Simulation summary

Q: What does PBE+U give for rhombohedral Ca7Co2VO12 (space group R32)?
A: The net magnetization is 0.04 Bohr magnetons per atom.

Q: What does PET-MAD-S 1.6 (machine-learned potential) give for tetragonal ordered Ge0.25Si0.75 (space group P-4m2)?
A: The wavenumber of the lowest-lying optical phonon at the Brillouin zone centre (negative if imaginary) is 138.8 1/cm.

Q: What does PBE give for tetragonal Ca4CI4 (space group I4/mmm) (under an applied pressure of 4.5 GPa)?
A: The computed VBM–CBM gap is 0.00 eV.

Task: estimate the PBE result for cubic LAO (under +1.5% shear between [110] and [001]).
Answer: E_strain 1.175 meV atom⁻¹ and shearing stress 2.252 GPa

Task: estimate the LAK result for trigonal Re2Cr (space group P-3m1).
Answer: atomic volume 14.2 Å³ per atom

Q: What does MACE-MPA-0 (machine-learned potential) give for orthorhombic Ga3P2N (space group Cmc21) ([001] axis strained uniaxially by +0.8%)?
A: The E_strain is 0.502 meV atom⁻¹ and the longitudinal stress in uniaxial tension (+) or compression (−) is 1.144 GPa.

Task: estimate the r2SCAN+D3(BJ) result for rhombohedral Ga6AlN3As4 (space group R3m) (+2% (0001) biaxial strain).
Answer: E_strain 8.423 meV atom⁻¹ and half-trace of the in-plane stress tensor (compression negative) 3.720 GPa

Task: estimate the mBJ result for zinc-blende aluminum arsenide (under +3% shear between [001] and [110]).
Answer: harmonic mean of the directional hole effective masses 0.314 mₑ

Q: What does vdW-DF-C09 give for trigonal TaWMo2N4 (space group P3m1) ([0001] axis strained uniaxially by +1%)?
A: The density of states N(E) averaged over approximately EF ± 0.4 eV is 0.416 states/eV per atom.

Q: What does PBE give for CoNi3Si8 (space group Pmmm) (-1% biaxial strain in the (001) plane)?
A: The atomic volume is 13.0 Å³ per atom.

Q: What does PBEsol give for cubic strontium hafnate?
A: The enthalpy of formation is -3.47 eV/atom.
When SrHfO3 (monoclinic) is measured, the formation enthalpy is -1827 kJ/mol.

Q: What does revPBE give for orthorhombic Ti3Mo5N8 (space group Pmm2) (uniaxially strained by +3% along [001], zero transverse strain)?
A: The density of states N(E) averaged over approximately EF ± 0.4 eV is 0.347 states/eV per atom.

Q: What does MACE-MPA-0 (machine-learned potential) give for monoclinic CrMnPGe (space group Cm) ([100] axis strained uniaxially by -1%) (remark: doubtful: it relaxed to a cell whose proportions differ from the given one's by over 8%)?
A: The E_strain is 0.319 meV atom⁻¹ and the longitudinal stress in uniaxial tension (+) or compression (−) is -0.825 GPa.

Q: What does r2SCAN+D3(BJ) give for monoclinic TaSnPt2Te8 (space group P2/m)?
A: The atomic volume is 27.9 Å³ per atom.

Q: What does MACE-MPA-0 (machine-learned potential) give for tetragonal iridium oxide (space group P42/mnm) (+1.5% biaxial strain in (001), no Poisson relaxation) (remark: without LO-TO splitting)?
A: The highest optical phonon frequency at Γ is 614 1/cm.
In experiments on unstrained IrO2 (rutile, P42/mnm), the highest zone-centre phonon is 752 cm⁻¹ (Raman scattering).

Q: What does PET-OMat-S (machine-learned potential) give for orthorhombic NbTi3Si4 (space group Pmmm) (+1.2% (001) biaxial strain)?
A: The E_strain is 2.423 meV atom⁻¹ and the half-trace of the in-plane stress tensor (compression negative) is 2.097 GPa.